First-principles data

- Hg2Sc2O (Fd-3m): r2SCAN+rVV10 shear modulus G 31 GPa, E 83 GPa
- Al14Zn3Ta2Si (C2/m): r2SCAN magnetic moment per atom 0.0 Bohr magnetons per atom
- NbTaPo6 (Amm2): r2SCAN+rVV10 enthalpy of formation -0.1 eV atom⁻¹
- SnAs2 (100) (Pbam): r2SCAN ionization potential 5.2 eV
- LiMn2Te3 (Imm2): r2SCAN direction-averaged CLTE at 300 K (full QHA with r2SCAN) 7.3 ppm/K, r²SCAN fraction of the positive part of CTE(300 K) compensated by modes with γ_i < 0 54 %
- Ge9O3N10 (P21/m): r2SCAN a-axis lattice thermal conductivity at 300 K (r2SCAN, phonon BTE) 5.49 W/(m K), lattice thermal cond. κ_latt ∥ b (T = 300 K, r2SCAN, Boltzmann eq.) 42.62 W/(m K), c-axis κ_lat at 300 K from first-principles Boltzmann transport (r²SCAN) 10.69 W/(m K), phonon MFP at 50% of cumulative κ_L at 300 K from the Boltzmann transport equation with r2SCAN 51.2 nm, isotopically pure average lattice thermal conductivity at 300 K (r2SCAN, BTE) 20.78 W/(m K), Γ_4ph/Γ_total of heat-carrying phonons at 300 K (r2SCAN, BTE) 8.5 %
- YGeSbTe4 (Pnma), temperature: 900, bands: hse06, carriers: holes, doping: 19: strained cells' levels (r2SCAN, without spin-orbit coupling) hole deformation potential 3.5 eV
- palladium dioxide (110) (Pbcn): r2SCAN+rVV10 ionization potential 6.8 eV
- Li2Pd5In2 (P4/mmm): r2SCAN D_calc 9.21 g/cc, formation energy with respect to competing phases 66 meV/atom, cohesive energy 3.68 eV atom⁻¹, Fermi-level density of states 0.28 per eV per atom
- VCu2AgSe4 (P-42m), temperature: 600, bands: hse06, carriers: holes, doping: 19: r2SCAN's bands fitted to HSE06's (with spin-orbit coupling) E_g of the adopted band structure in HSE06 with spin-orbit interaction 1.59 eV
- MgSi10C10 (R3m): PBEsol volume 11 Å3/atom
- MoWTiO8 (P21): r2SCAN+rVV10 theoretical band gap 2.2 eV
- 2H-LiNbS2 (P63/mmc): G₀W₀@r2SCAN, with spin-orbit coupling where it matters, at 300 K G0W0 electron density-of-states effective mass 2.00 mₑ
- Sn4O7 (P42/m): r2SCANh theoretical band gap 1.2 eV
- Sc2RhTa3O6F12 (P-3): r2SCAN+rVV10 theoretical band gap 2.7 eV
- Ti10Co2CN4I3 (P-4m2), wavelength: 555, thickness: 200: r2SCAN, from the optical spectrum plasma frequency of the conduction electrons 2.22 eV
- Al12Be12Li5 (I-43m), start: r²SCAN: G₀W₀@r2SCAN G0W0 quasiparticle lifetime of electrons 2 eV above the Fermi level 15.5 fs, λ_IMFP of electrons at an energy of 2 eV (G0W0) 7.1 nm, τ_h at 2 eV (G₀W₀) 9.5 fs, G0W0 hole inelastic mean free path at 2 eV 4.9 nm, λ_IMFP of electrons at an energy of 5 eV (G0W0) 1.4 nm
- In2PdIr (P4/mmm): r2SCAN+rVV10 enthalpy of formation -0.4 eV atom⁻¹
- Sc2TeSe2 (Immm): Boltzmann equation in r2SCAN+rVV10 proportion of κ_lat due to interband phonon tunnelling at 300 K (r2SCAN with vdW interactions) 2.00 %, κ_L anisotropy (max/min) at 300 K from the r²SCAN phonon BTE 1.65, r2SCAN BTE phonon thermal conductivity κ_ph in the direction of poorest heat conduction at 300 K 4.53 W/(m K), r2SCAN+vdW average phonon linewidth-to-frequency ratio at 300 K 1.8 %, average κ_L at 300 K (BTE, r2SCAN) 6.50 W/(m K)
- silica (I-42d): HSE06 theoretical direct band gap 7.72 eV; vs lab value: SiO2 (P42/mnm): optical gap 8.75 eV (single crystal, 290 K, optical absorption threshold)
- LiTiO2 (Pmmn): r2SCAN average C_abs/V of a small sphere in water (λ = 700–1350 nm) 7.2 μm² per μm³, average C_abs/V of a small sphere in water (λ = 400–700 nm) 30.2 μm² per μm³
- Al2Pt5O4 (R3m): r2SCAN D_calc 13.82 g/cc, formation energy with respect to competing phases 28 meV/atom, Fermi-level density of states 0.30 per eV per atom
- Ir3RhTi3HfGeSb3 (R3m): r2SCAN (remark: the magnetic order is undecided) magnetic moment per atom 0.0 Bohr magnetons per atom
- potassium magnesium phosphate (Pna21): r2SCAN D_calc 2.53 g/cc, formation energy with respect to competing phases 12 meV/atom, cohesive energy 5.18 eV atom⁻¹